Calculated properties

Crystal & Symmetry & Functional & Result & lab value \\
\hline
K4BeAs2 & R-3m & HSE06+D3 & calculated smallest valence-to-conduction band separation at the same k-point 1.81 eV; calculated band gap with SOC 1.73 eV; volumetric mass density 2.34 g cm⁻³; formation energy ΔE_cp relative to the most competing phases -17 meV/atom & - \\
magnesium nitride (Mg3N2) & No. 51 & HSE & calculated smallest valence-to-conduction band separation at the same k-point 2.42 eV & Mg3N2 (Ia-3): band gap 2.8 eV \\
silver gold chloride (AgAuCl4) & No. 15 & HSE & calculated smallest valence-to-conduction band separation at the same k-point 1.84 eV & - \\
indium gallium tin oxide (InGaSnO5) & No. 62 & HSE & calculated smallest valence-to-conduction band separation at the same k-point 3.17 eV; volumetric mass density 6.15 g cm⁻³; formation energy ΔE_cp relative to the most competing phases 102 meV/atom & - \\
iron arsenide (FeAs2) & No. 58 & r2SCANh & calculated smallest valence-to-conduction band separation at the same k-point 1.52 eV; calculated band gap with SOC 1.18 eV; volumetric mass density 7.68 g cm⁻³; formation energy ΔE_cp relative to the most competing phases 22 meV/atom & band gap 0.2 eV (marcasite), density 7.4 g/cm³ (loellingite) \\
barium calcium oxide (Ba2CaO3) & No. 164 & PBE0 & calculated smallest valence-to-conduction band separation at the same k-point 4.54 eV; volumetric mass density 5.41 g cm⁻³; formation energy ΔE_cp relative to the most competing phases 87 meV/atom & - \\
Cu2S2SiTe2Zn & No. 5 & HSE & calculated smallest valence-to-conduction band separation at the same k-point 1.74 eV; volumetric mass density 4.98 g cm⁻³; formation energy ΔE_cp relative to the most competing phases 62 meV/atom & - \\
calcium niobium fluoride (CaNbF6) & No. 166 & HSE & calculated smallest valence-to-conduction band separation at the same k-point 2.36 eV; calculated band gap with SOC 2.21 eV & - \\
BaCu2Te2 & Pnma & HSE06+D3 & calculated smallest valence-to-conduction band separation at the same k-point 1.15 eV; calculated band gap with SOC 0.99 eV; volumetric mass density 7.08 g cm⁻³; formation energy ΔE_cp relative to the most competing phases -29 meV/atom & - \\
Mg2SnSiN4 & I-42m & HSE & calculated smallest valence-to-conduction band separation at the same k-point 3.24 eV; volumetric mass density 4.35 g cm⁻³; formation energy ΔE_cp relative to the most competing phases 77 meV/atom & - \\
AsOYZn & No. 129 & HSE06+D3 & calculated smallest valence-to-conduction band separation at the same k-point 1.84 eV; calculated band gap with SOC 1.74 eV; volumetric mass density 6.20 g cm⁻³; formation energy ΔE_cp relative to the most competing phases -49 meV/atom & band gap 1.9 eV (optical) \\
Ca3Ga2P4 & C2/c & HSE & calculated smallest valence-to-conduction band separation at the same k-point 1.78 eV; calculated band gap with SOC 1.68 eV & - \\